DFT results

BiTe in Fm-3m was studied in MS1, where its average DOS within approximately ±0.4 eV of the Fermi level equals 0.724 states/eV per atom.

Co3Ga in Pm-3m (-1% biaxial strain in the (001) plane) was studied in SevenNet-l3i5 (machine-learned potential), where its mean atomic volume equals 12 Å³ per atom.

Within GGA-PBEsol, BaTiS4 in C2/c is found to have a formation enthalpy of -1.4 eV/atom.

PtSi4 in Ccce (at 7.5 GPa) was studied in SCAN, where its average DOS within approximately ±0.2 eV of the Fermi level equals 0.096 states/eV per atom.

YSi2 in P6/mmm (-2% uniaxial strain along [0001]) was studied in LDA+SOC, where its average DOS within approximately ±0.2 eV of the Fermi level equals 0.584 states/eV per atom and its avg. Fermi velocity vF equals 6.929 10⁵ m/s.

Within SevenNet-0 (machine-learned potential), TlVF6 in R-3 (remark: doubtful: it relaxed to a cell whose proportions differ from the given one's by over 8%) is found to have a mean atomic volume of 21 Å³ per atom.

Within HSE, NbRu2In in Fm-3m is found to have a mean atomic volume of 16 Å³ per atom.

Within PET-OMat-S (machine-learned potential), HfNbMnFe in F-43m (remark: without LO-TO splitting) is found to have a top zone-centre optical mode of 241 1/cm.

Within DFT-LDA, Fe3Cu in P4/mmm (on the lattice of Fe3Ir) is found to have an average DOS within approximately ±0.2 eV of the Fermi level of 0.830 states/eV per atom, an avg. Fermi velocity vF of 2.385 10⁵ m/s, a degree of spin polarisation around EF of -44.75 % and a largest single-site spin moment (m_max) of 2.580 Bohr magnetons.

Ir2GaB in Cmcm was studied in r²SCAN, where its lattice constant a equals 2.868 Å, its b equals 12.31 Å, its c equals 5.634 Å, its volumetric mass density equals 15.52 g/cc and its average nearest-neighbor distance ⟨dNN⟩ equals 2.311 Å.

Within PET-MAD-S 1.6 (machine-learned potential), MgSn3C4N8 in R-3m is found to have a C44 of 16.84 GPa, a ν_VRH of 0.340, a speed of sound (longitudinal, polycrystalline) of 5.034 km s⁻¹, a vt (polycrystal) of 2.479 km s⁻¹ and an elastic Debye temperature θD of 337.3 K.

ZrTa2WC4 in C2/m was studied in SevenNet-l3i5 (machine-learned potential) (remark: without LO-TO splitting), where its top zone-centre optical mode equals 663 1/cm.

Co6HfTaTiSi6 in Fmm2 (at 10 GPa) was studied in GGA-PBEsol, where its average DOS within approximately ±0.4 eV of the Fermi level equals 0.516 states/eV per atom.

As measured, AlF3 (R-3c) has a volume of 10.90 Å³/atom (diffraction). Within PET-OMAD-S (machine-learned potential), ReO3-type AlF3 is found to have a mean atomic volume of 12 Å³ per atom.

Mn4Co5 in I4/mmm was studied in r²SCAN, where its net spin moment equals 2.5 μB per atom.

SnWS4 in Pmma was studied in PET-OMat-S (machine-learned potential) (remark: without LO-TO splitting), where its top zone-centre optical mode equals 436 1/cm.

Within DD-RSH-CAM, C9H6CrO3 in P21/m (at 2 GPa) is found to have a calculated lowest direct band-gap energy E_dir of 5.922 eV.

Nb6Cr7 in R-3m was studied in GGA-PBEsol, where its average DOS within approximately ±0.4 eV of the Fermi level equals 1.040 states/eV per atom.

Within SOGGA, AlB6As7 in R3 is found to have a Hill-averaged shear modulus GH of 101.3 GPa, a VRH Young's modulus of 240.6 GPa, a C11 of 272.8 GPa, a C12 of 58.96 GPa and a C13 of 49.83 GPa.

Within HSE, Pb2ZnSn3S6 in C2/m is found to have a me* of 0.17 m_e.

Within r²SCAN, SrTe3 in P-421m is found to have a hole effective mass mh* harmonically averaged over directions of 0.865 m_e, a Hill-averaged shear modulus GH of 17.69 GPa, a VRH Young's modulus of 44.30 GPa, a C11 of 49.34 GPa and a C12 of 30.53 GPa.

CaLaZn in I4mm (-0.8% uniaxial strain along [100]) was studied in r²SCAN, where its calculated band gap Eg equals 0.0 eV.

Within GGA-PBEsol, VCo7 in P-6m2 (remark: doubtful) is found to have a B0 of 245 GPa.

YPtPdIn in P63mc was studied in GGA-PBEsol, where its average DOS within approximately ±0.2 eV of the Fermi level equals 0.564 states/eV per atom.